Compound  Symmetry  System  Method  Remark  Highest Γ-point phonon frequency [cm-1]  experiment
ordered Ge0.5Si2Sn0.5C2  P3m1, No. 156  -  MACE-MPA-0 (machine-learned potential)  doubtful: it relaxed to a cell whose proportions differ from the given one's by over 8%; without LO-TO splitting  807  -
Ba2SnSi2O8  P4bm, No. 100  -  MACE-MPA-0 (machine-learned potential)  without LO-TO splitting  998  -
HfN  Fm-3m  on the lattice of TiN  DFT-LDA  without LO-TO splitting  732  -
HfZr2S6  Immm, No. 71  -  MACE-MPA-0 (machine-learned potential)  without LO-TO splitting  265  -
TiSi2O6  C222, No. 21  at 6 GPa  rigid-ion Morse (force field)  without LO-TO splitting  1131  -
W2TiRuO8  Pm, No. 6  -  PET-OMAD-S (machine-learned potential)  without LO-TO splitting  758  -
Si-XII  -  +0.5% equibiaxial strain in (0001)  SCC-DFTB (tight binding)  without LO-TO splitting  480  unstrained Si (Fd-3m): highest zone-centre phonon 520.9 cm⁻¹ (Raman)
CrCoCuPb  F-43m, No. 216  -  MACE-MPA-0 (machine-learned potential)  without LO-TO splitting  174  -
CdV2O6  Fm-3m, No. 225  -  PET-MAD-S 1.6+D3(BJ) (machine-learned potential)  without LO-TO splitting  949  -
HgZnS2  P3m1  -  Stillinger-Weber (force field)  without LO-TO splitting  451  -
TaSe2  R-3m, No. 166  -  vdW-DF2  without LO-TO splitting  230  -
Sn5C3  P-43m, No. 215  -  GGA-PBEsol  without LO-TO splitting  478  -
CuNi4AlSe8  F-43m  -  PET-OMat-S (machine-learned potential)  without LO-TO splitting  316  -
La2FeAlO6  R-3, No. 148  -  PET-OMat-S (machine-learned potential)  without LO-TO splitting  598  -
PbBe2Ge2  P4/nmm, No. 129  -  PET-MAD-S 1.6 (machine-learned potential)  without LO-TO splitting  486  -
SnO2  P42/nmc, No. 137  -  GGA-PBEsol  doubtful; without LO-TO splitting  703  SnO2 (rutile, P42/mnm): highest zone-centre phonon 779.2 cm⁻¹ (powder, Raman)
YGaN2  P-4m2, No. 115  -  PET-MAD-S 1.6 (machine-learned potential)  without LO-TO splitting  614  -
wurtzite InP  P63mc, No. 186  -  GGA-PBE  without LO-TO splitting  314  InP (zinc blende, F-43m): highest zone-centre phonon 305 cm⁻¹ (single crystal, 300 K, Raman scattering)
YAlO3  R-3  -  DFT-LDA  without LO-TO splitting  687  -
ordered Si0.5Ge0.5  P3m1, No. 156  ε_[11-20] = +2.4%, uniaxial  Tersoff (force field)  without LO-TO splitting  500  Si0.5Ge0.5 (diamond-type random alloy, Fd-3m): highest zone-centre phonon 490 cm⁻¹ (film, 300 K, Raman scattering)
In2PSb  R3m  -  PET-MAD-S 1.6+D3(BJ) (machine-learned potential)  without LO-TO splitting  323  -
tetragonal SrTiO3  -  +0.75% equibiaxial strain in (001)  GGA-PBEsol  without LO-TO splitting  813  unstrained SrTiO3 (cubic perovskite, Pm-3m): highest zone-centre phonon 546 cm⁻¹ (earlier experimental reports)
CdSnS2  R3m  -1.5% uniaxial strain along [1-100]  PBE+D3(BJ)  without LO-TO splitting  301  -
hexagonal-diamond Ge  P63/mmc, No. 194  -  GGA-PBE  without LO-TO splitting  273  highest zone-centre phonon 299 cm⁻¹ (4-layer polytype, powder, Raman)